DFT results

Q: What does AM05 give for normal spinel MgAl2O4?
A: The compressional wave velocity v_p is 9.50 km s⁻¹, the transverse sound velocity is 5.28 km s⁻¹ and the T_D is 813 K.
As measured, MgAl2O4 (Fd-3m) has a longitudinal speed of sound of 9.93 km/s (spinel, isotropic polycrystalline average), a transverse speed of sound of 5.62 km/s (Voigt-Reuss-Hill average of measured elastic constants) and a Debye temperature of 850 K (spinel, single crystal).

Q: What does PBE+D3 give for rock-salt CaTe (Fm-3m)?
A: The length of lattice vector a is 6.291 angstrom.
In experiments on CaTe (Fm-3m), a = 6.345 Å (rocksalt).

Q: What does BLYP give for ZrSi2 (Cmcm)?
A: The stiffness matrix element C33 is 241 GPa, the stiffness matrix element C44 is 81.4 GPa and the stiffness matrix element C66 is 83.5 GPa.

Q: What does optB86b-vdW give for chalcopyrite MnGeP2?
A: The μ_spin(Mn) is 3.36 μ_B.

Q: What does r²SCAN-L give for β-K3AlF6 (I4/m)?
A: The length of lattice vector a is 13.242 angstrom and the unit cell dimension c is 8.557 angstrom.

Q: What does rVV10 give for LaAl (Cmcm)?
A: The length of lattice vector a is 9.539 angstrom, the lattice constant b is 7.766 angstrom and the unit cell dimension c is 5.787 angstrom.

Q: What does LAK give for CdCl2-type CoCl2 (R-3m)?
A: The net magnetic moment μ is 1.0 Bohr magnetons per atom.

Task: estimate the r²SCAN with independent particles and G0W0's gap, where absorption reaches 1 per μm result for cubic Mg2Si (r²SCAN-relaxed geometry) (remark: by direct transitions alone, 1.90 eV above the indirect gap).
Answer: computed optical bandgap (E_g^opt) 2.68 eV
When it is measured, the band gap is 0.77 eV (antifluorite, 0 K).